Calculated properties

- Zn₃P₂S₈ (space group P4̄n2): B3LYP cell length a 8.035 Å, cell parameter along the c axis 9.300 Å; vs measured: a = 7.823, c = 9.053 Å (diffraction)
- TbFeO3 (space group Pnma): HSE06+D3 cell length a 5.564 Å, b-axis lattice constant 7.563 Å, cell parameter along the c axis 5.255 Å; vs measured: a = 5.598, b = 7.642, c = 5.329 Å (powder XRD, on the paper's own axes)